[PW91] monoclinic Sb₄SeTe₅ (C2/m), -1% uniaxial strain along [100]: atomic volume = 33 Å^3/atom
[PET-OMAD-S (machine-learned potential)] monoclinic CuCo₂AlO₄ (C2/m), -1.5% biaxial strain in the (001) plane: atomic volume = 10 Å^3/atom
[DFT (PBEsol)] Pb2ZrNbO6 (P4mm): atomic volume = 14 Å^3/atom
[DFT (PBE)] metacinnabar (mercury sulfide): atomic volume = 27 Å^3/atom [lab value: volume 25.05 Å³/atom (diffraction)]
[rev-vdW-DF2] shandite-type Ni3Sn2S2 (R-3m), at 5 GPa: atomic volume = 16 Å^3/atom [lab value: Ni3Sn2S2 (R-3m) at ambient pressure: volume 16.25 Å³/atom (diffraction)]
[PBE+D3(BJ)] rock-salt GaAs (Fm-3m): atomic volume = 19 Å^3/atom [lab value: GaAs (F-43m): volume 22.59 Å³/atom (diffraction)]
[EAM (force field)] Fe3PtNi3 (R3m), +2.4% biaxial strain in the (0001) plane: atomic volume = 12 Å^3/atom
[DFT (r2SCAN)] ReO3-type tungsten trioxide: atomic volume = 14 Å^3/atom [lab value: WO3 (P21/c): volume 13.22 Å³/atom (diffraction)]
[SCAN] cubic potassium bismuthide: atomic volume = 39 Å^3/atom [lab value: K3Bi (P63/mmc): volume 45.17 Å³/atom (diffraction)]
[PET-OMAD-S (machine-learned potential)] K4PBr (R-3m): atomic volume = 40 Å^3/atom
[DFT (PBEsol)] cubic zirconium nitride fluoride (ZrNF) (F4̄3m), +1% uniaxial strain along [001]: atomic volume = 11 Å^3/atom
[DFT (PBE)] orthorhombic RuCoPtSi₆ (Imm2) (remark: doubtful): atomic volume = 15 Å^3/atom
[PBE+U] CrMn3O8 (P63mc): atomic volume = 11 Å^3/atom
[GFN1-xTB (tight binding)] monoclinic In₅P₃As₂ (Cm), -1% uniaxial strain along [001]: atomic volume = 27 Å^3/atom
[DFT (PBEsol)] monoclinic Pb₆SSe₃Te₂ (Pm), +3% uniaxial strain along [001]: atomic volume = 30 Å^3/atom
[DFT (PBEsol)] hexagonal Ti₃Nb₂Al₃ (P6₃/mcm), +0.75% biaxial strain in the (10-10) plane: atomic volume = 17 Å^3/atom
[PET-OMAD-S (machine-learned potential)] orthorhombic WMoN₂ (Pmm2), +0.5% biaxial strain in the (010) plane: atomic volume = 10 Å^3/atom
[DFT (PBE)] hexagonal ZrCr₆AlSn₅ (P6̄m2): atomic volume = 17 Å^3/atom
[DFT-LDA] Ni2Cu5 (R-3m), -2.4% biaxial strain in the (0001) plane: atomic volume = 10 Å^3/atom
[DFT (PBE)] monoclinic Ag₂As₂S₃TeSe₂ (Cm): atomic volume = 29 Å^3/atom
[DFT (PBEsol)] monoclinic WMoN₃F₃ (Cm), +1.2% biaxial strain in the (100) plane: atomic volume = 16 Å^3/atom
[DFT (PBEsol)] Ta2O5 (Pmmn), +2.4% biaxial strain in the (001) plane: atomic volume = 14 Å^3/atom [lab value: unstrained Ta2O5 (Pmmm): volume 12.73 Å³/atom (diffraction)]
[DFT-LDA] rhombohedral GeGa₂Te₄ (R3m): atomic volume = 26 Å^3/atom
[DFT (PBE)] tetragonal Co₁₅In₄Ge (P4/mmm): atomic volume = 13 Å^3/atom